{"compound": "W2MoN3(11-20)", "space_group": "P-6m2", "system": "5.7-Å-thick slab", "method": "PBEsol", "E_surf [J m⁻²]": 2.12}
{"compound": "TaWS4", "space_group": "P-6m2", "system": "neutral sulfur-site vacancy (V_S) (next to 3 W), 24-atom supercell, referenced to the pure elements", "method": "PBE+D3(BJ)", "energy of formation [eV]": 3.80}
{"compound": "ZrTiN2(010)", "space_group": "Pmmn", "system": "8.8-Å-thick slab", "method": "PBE", "remark": "doubtful: it includes the strain energy of another functional's geometry", "E_surf [J m⁻²]": 1.33}
{"compound": "yttrium monochloride", "system": "atomically thin sheet", "method": "r2SCAN", "calculated occupied-unoccupied gap [eV]": 0.000}
{"compound": "K2ReI3Cl3", "space_group": "Fmm2", "method": "AM05", "remark": "doubtful", "m_h* (harmonic average over directions) [m₀]": 2.115}
{"compound": "TaW2C3", "space_group": "P-6m2", "method": "PBEsol", "remark": "without LO-TO splitting", "highest phonon wavenumber at q = 0 (without LO–TO splitting) [cm^-1]": 724}
{"compound": "SnGe2SeTe2", "space_group": "P3m1", "system": "neutral germanium on the selenium site (Ge_Se), 24-atom simulation cell", "method": "PBEsol", "calculated occupied-unoccupied gap [eV]": 0.000}
{"compound": "B1 indium nitride", "method": "LAK", "K_0 [GPa]": 166, "expt.": "bulk modulus = 163 GPa (rock-salt, high-pressure phase, zero-pressure value, energy-dispersive XRD)"}
{"compound": "In2GaAlSb4", "space_group": "Pmm2", "system": "germanium-for-gallium substitution (Ge_Ga), 1 out of 4", "method": "PBEsol", "remark": "doubtful", "substitution energy E_sub [eV]": 0.79}
{"compound": "Cd6S4TeSe", "space_group": "Cm", "method": "LAK", "remark": "doubtful: it includes the strain energy of another functional's geometry", "E_f [eV per atom]": -0.67}
{"compound": "B1 manganese(II) oxide(110)", "system": "9.4-Å-thick slab", "method": "LDA", "remark": "not the ground state", "calculated E_gap [eV]": 0.00, "expt.": "bulk MnO (Fm-3m): band gap = 3.6 eV"}
{"compound": "PbSi3C4", "space_group": "P-43m", "method": "PBEsol", "volume [Å³ per atom]": 12.0}
{"compound": "SiC", "space_group": "P3m1", "method": "PBEsol", "remark": "doubtful: it includes the strain energy of another functional's geometry", "E_f [eV per atom]": -0.04, "expt.": "SiC (phase not stated): formation enthalpy = -65 kJ/mol (298 K)"}
{"compound": "Pt", "space_group": "Fm-3m", "method": "RPBE", "volume [Å³ per atom]": 15.9, "expt.": "volume = 15.08 Å³/atom (diffraction)"}
{"compound": "WMo2Ge4Si2", "space_group": "C2/m", "method": "PBEsol", "minimum nearest-neighbour distance [Å]": 2.607}
{"compound": "NbSi3C4", "space_group": "P3m1", "system": "neutral C vacancy (site 2 of 4), 32-atom cell", "method": "r2SCAN", "average nearest-neighbor outward relaxation at the defect site [Å]": 0.006, "largest displacement magnitude among host-lattice atoms [Å]": 0.371}
{"compound": "Sc2O3", "space_group": "R-3c", "system": "(0001) surface, 9.6 Å film", "method": "r2SCAN", "electron affinity (EA) [eV]": 3.72}
{"compound": "SnSi3", "space_group": "Pmn21", "method": "PET-OMAD-S (machine-learned potential)", "E_f [eV per atom]": 0.10}
{"compound": "ThRu3B2", "space_group": "P6/mmm", "method": "PBEsol", "C33 [GPa]": 406.3, "C44 [GPa]": 92.83, "Hill-averaged Poisson ratio": 0.310, "polycrystalline longitudinal sound velocity [km/s]": 5.830, "shear sound speed (polycrystalline) [km/s]": 3.059, "Θ_D (elastic) [K]": 430.5}
{"compound": "HfZr3", "space_group": "P-6m2", "method": "r2SCAN", "DOS near E_F (about ±0.2 eV) [states/eV per atom]": 0.801, "average Fermi velocity [10⁵ m/s]": 3.522}
{"compound": "AuO2", "space_group": "I41/amd", "system": "(001) surface, 7.1 Å film", "method": "SevenNet-l3i5 (machine-learned potential)", "E_surf [J m⁻²]": 1.16}
{"compound": "β-mercury sulfide", "system": "neutral mercury-site vacancy (V_Hg), 32-atom host supercell, Hg-rich regime", "method": "PBEsol", "remark": "doubtful", "energy of formation [eV]": 2.20}
{"compound": "β-gallium selenide", "space_group": "P63/mmc", "method": "r²SCAN+D3(BJ)", "a-axis length [Å]": 3.756, "length of lattice vector c [Å]": 16.18, "expt.": "a = 3.755 Å (β (GaS type), β assignment uncertain)"}
{"compound": "Ti2Si3Ge(100)", "space_group": "C2", "system": "6.4-Å-thick slab", "method": "PBE", "E_vac − E_F [eV]": 4.22}
{"compound": "β-MoB", "space_group": "Cmcm", "system": "(001) surface, 10.7 Å film", "method": "LDA", "E_surf [J m⁻²]": 4.10}
{"compound": "r-TiAl2", "system": "lead-for-aluminum substitution (Pb_Al) (next to 6 Al and 6 Ti), 1 out of 16", "method": "r2SCAN", "remark": "doubtful: it includes the strain energy of another functional's geometry", "substitution energy E_sub [eV]": 1.73}
{"compound": "In2AlAs3(100)", "space_group": "I-4m2", "system": "4.3-Å-thick slab", "method": "RPBE+D3", "electron affinity (EA) [eV]": 3.55}
{"compound": "Cd5S3Se2", "space_group": "Cm", "system": "neutral selenium-site vacancy (V_Se) (site 2 of 2), 30-atom simulation cell", "method": "PBE", "average nearest-neighbor outward relaxation at the defect site [Å]": -0.321, "largest displacement magnitude among host-lattice atoms [Å]": 0.554}
{"compound": "4H-silver(0001)", "space_group": "P63/mmc", "system": "16.5-Å-thick slab", "method": "CHGNet 0.3.0 (machine-learned potential)", "E_surf [J m⁻²]": 0.48, "expt.": "Ag (Fm-3m): mean surface energy = 1.14 J/m² (crystal-vapour)"}
{"compound": "body-centered tetragonal zinc oxide(100)", "system": "11.0-Å-thick slab", "method": "MS2", "IP [eV]": 5.69, "expt.": "ZnO (P63mc): ionisation energy = 7.47 eV"}
{"compound": "wurtzite GaP", "space_group": "P63mc", "system": "(11-20) surface, 3.9 Å film", "method": "PBE", "IP [eV]": 5.78, "expt.": "GaP (F-43m): ionisation energy = 6.01 eV"}
{"compound": "GaInAsSb", "space_group": "P3m1", "system": "(11-20) surface, 8.6 Å film", "method": "PBEsol", "electron affinity (EA) [eV]": 3.85}